Simulation summary

InTeSe3 (P21/m); HSE06 with spin–orbit coupling; intrinsic Seebeck coefficient at room temperature with DOS scattering -4 μV/K
shimazakiite-4O (calcium pyroborate), p-type transport; HSE06 with spin–orbit coupling (remark: The holes are so heavy that they may hop rather than move in bands, which the calculation assumes); highest power factor normalised by the relaxation time at room temperature 5.9 ×10¹⁰ W/(m K² s); highest power factor normalised by the relaxation time at 600 K 8.1 ×10¹⁰ W/(m K² s); highest power factor normalised by the relaxation time at 900 K 9.4 ×10¹⁰ W/(m K² s)
Mg2Ge(111) (Fm-3m) on a Si(111) (Fd-3m) substrate; r2SCAN+rVV10; separation work 1.35 J/m^2; interface dipole Δ -1.75 eV
CaMn5O7 (P21/m); r2SCAN+U; largest sphere-integrated spin magnetisation 4.14 Bohr magnetons; energy of the lowest competing magnetic order relative to the lowest altermagnetic order -16 meV per magnetic atom
Zr2PtGa2 (C2/m); DFT-r2SCAN; main component Vzz of the EFG tensor at Pt 21.3 ×10²¹ V/m²; electric field gradient asymmetry η at the platinum nucleus 0.23
SrScPt2 (P4/mmm); DFT-r2SCAN; main component Vzz of the EFG tensor at Pt -4.52 ×10²¹ V/m²; electric field gradient asymmetry η at the platinum nucleus 0.00
amorphous Sb20Se80; DFT-HSE06 (remark: a learned potential made the glass; the network and its density may be an artifact of the potential); calculated E_gap (excl. tail states) 2.039 eV
Ni2PtCu (I4/mmm); DFT-r2SCAN; main component Vzz of the EFG tensor at Pt 0.21 ×10²¹ V/m²; electric field gradient asymmetry η at the platinum nucleus 0.00
AlPO4 (P21); DFT-r2SCAN (remark: signs depend on the cell's orientation); electronic term of the EO tensor element r43 0.03 pm/V; electronic term of the EO tensor element r41 0.08 pm/V
La3Fe2Al3 (C2/m); DFT-r2SCAN; Curie temperature (Tc) 334 K; spin wave stiffness parameter Dsw 424 meV Å²; exchange stiffness A 3.3 pJ/m
FePd2Pt (P4/mmm); DFT-r2SCAN; main component Vzz of the EFG tensor at Pt -2.21 ×10²¹ V/m²; electric field gradient asymmetry η at the platinum nucleus 0.00
BaCuScTe2Se (Cmcm), Te vacancy; DD-RSH-CAM (remark: further charges may be stable); (0/2+) defect level above the top of the valence band 0.87 eV; (0/2+) defect level below the bottom of the conduction band 0.35 eV
Ba2UO2(PO4)2 (P-1), p-type transport; r2SCAN with spin–orbit coupling (remark: The holes are so heavy that they may hop rather than move in bands, which the calculation assumes); highest power factor normalised by the relaxation time at 900 K 1.4 ×10¹⁰ W/(m K² s)
Ba2ZrTiS6 (R-3m); HSE06 with spin–orbit coupling; intrinsic carrier density at room temperature 3.1e+13 cm^-3
La6WO12 (R-3), W vacancy (VW), under the most favorable growth conditions for the defect; r2SCAN with HSE06 band edges; formation energy in the +4 charge state with the Fermi level at the valence band maximum 2.93 eV; formation energy in the +3 charge state with the Fermi level at the valence band maximum 3.04 eV; formation energy in the +2 charge state with the Fermi level at the valence band maximum 4.04 eV; formation energy in the +1 charge state with the Fermi level at the valence band maximum 5.80 eV; formation energy in the 0 charge state with the Fermi level at the valence band maximum 7.14 eV; formation energy in the -1 charge state with the Fermi level at the valence band maximum 8.66 eV
Sc3RuAu2 (P4/mmm); DFT-r2SCAN; magnitude of CQ(Au) 105 MHz; highest Au NQR frequency 52.6 MHz
BaAuBi (P63/mmc); r2SCAN+rVV10; magnitude of CQ(Au) 436 MHz; highest Au NQR frequency 218 MHz
Sr2Ca6RhAg (Fm-3m); DFT-r2SCAN; main component Vzz of the EFG tensor at Sr 0.00 ×10²¹ V/m²; main component Vzz of the EFG tensor at Ca -3.50 ×10²¹ V/m²; electric field gradient asymmetry η at the calcium nucleus 0.00; magnitude of CQ(Ca) 3.45 MHz; highest Ca NQR frequency 0.739 MHz; main component Vzz of the EFG tensor at Rh 0.00 ×10²¹ V/m²
Rb2CePuSe4 (P2/m); r2SCAN+rVV10; electron effective mass 12.00 m₀
Y2Ni7 (R-3m); DFT-r2SCAN; μ0M 0.16 T; spin polarization at EF -41 % [measured: net moment 0.0622 μB/atom]
I4mm Pb2ZrTiO6(100) [perovskite (110)] on Pm-3m CsPbF3(110); r2SCAN+rVV10; separation work 0.80 J/m^2; interface dipole Δ 0.28 eV
Ti2Nb (I4/mmm); r2SCAN with spin–orbit coupling; μ_orb of Ti (spins ∥ c) -0.024 Bohr magnetons; orbital moment per Ti atom (M ∥ a) -0.023 Bohr magnetons
VNi14Cu (P4/mmm); r2SCAN with spin–orbit coupling; magnetocrystalline anisotropy constant -0.11 MJ/m³; E_MCA -0.0088 meV per magnetic atom
Ni5Ir (Cmmm); r2SCAN with spin–orbit coupling; Ir orbital magnetic moment (spin quantization axis along b) 0.142 Bohr magnetons; orbital moment per Ir atom (M ∥ a) 0.151 Bohr magnetons